{"compound": "Si5Ge2Sn3", "space_group": "Cm", "system": "(001) in-plane biaxial strain of +3%", "method": "PBEsol", "unit-cell edge length a [angstrom]": 22.05, "lattice parameter b [angstrom]": 4.201, "c-axis lattice parameter [angstrom]": 5.624, "crystallographic density Dx [g/cm^3]": 4.248, "average nearest-neighbor distance [angstrom]": 2.477, "shortest Sn–neighbor distance in the first coordination shell [angstrom]": 2.584}
{"compound": "TaNb2W4Al", "space_group": "P4/mmm", "system": "+2.4% biaxial strain in the (110) plane", "method": "r2SCAN", "unit-cell edge length a [angstrom]": 4.569, "c-axis lattice parameter [angstrom]": 6.506, "crystallographic density Dx [g/cm^3]": 13.82, "average nearest-neighbor distance [angstrom]": 2.792, "shortest Al–neighbor distance in the first coordination shell [angstrom]": 2.829, "distance from Al to its farthest first-shell neighbor [angstrom]": 2.829}
{"compound": "LiCuCoF6", "space_group": "Cmm2", "method": "PBE+U", "unit-cell edge length a [angstrom]": 6.502, "lattice parameter b [angstrom]": 6.505, "c-axis lattice parameter [angstrom]": 9.457}
{"compound": "NiCu", "space_group": "P4/nmm", "method": "PBEsol", "unit-cell edge length a [angstrom]": 2.475, "c-axis lattice parameter [angstrom]": 7.038, "crystallographic density Dx [g/cm^3]": 9.418, "average nearest-neighbor distance [angstrom]": 2.448, "minimum pair distance r_min around Ni sites [angstrom]": 2.421}
{"compound": "TiNb4CN4", "space_group": "C2/m", "method": "r2SCAN", "unit-cell edge length a [angstrom]": 10.34, "lattice parameter b [angstrom]": 3.099, "c-axis lattice parameter [angstrom]": 7.637, "crystallographic density Dx [g/cm^3]": 7.614, "average nearest-neighbor distance [angstrom]": 2.155, "conventional unit-cell parameter β [degrees]": 119.7}
{"compound": "WTi2VO8", "space_group": "C2/m", "method": "PBE", "unit-cell edge length a [angstrom]": 9.398, "lattice parameter b [angstrom]": 5.933, "c-axis lattice parameter [angstrom]": 4.699, "crystallographic density Dx [g/cm^3]": 5.814, "average nearest-neighbor distance [angstrom]": 1.958, "conventional unit-cell parameter β [degrees]": 91.00}
{"compound": "BaSr2O3", "space_group": "P-3m1", "system": "-1% uniaxial strain along [0001]", "method": "PBEsol", "unit-cell edge length a [angstrom]": 3.717, "c-axis lattice parameter [angstrom]": 9.040, "crystallographic density Dx [g/cm^3]": 5.535, "average nearest-neighbor distance [angstrom]": 2.605, "shortest Ba–neighbor distance in the first coordination shell [angstrom]": 2.694, "distance from Ba to its farthest first-shell neighbor [angstrom]": 2.694}
{"compound": "PtMn", "space_group": "P4/mmm", "method": "PBEsol", "remark": "doubtful: the run may have ended in a false, metastable or unconverged electronic or spin state", "unit-cell edge length a [angstrom]": 2.742, "c-axis lattice parameter [angstrom]": 3.696, "crystallographic density Dx [g/cm^3]": 14.94, "average nearest-neighbor distance [angstrom]": 2.679, "observed": "a = 2.726, c = 3.712 Å (diffraction)"}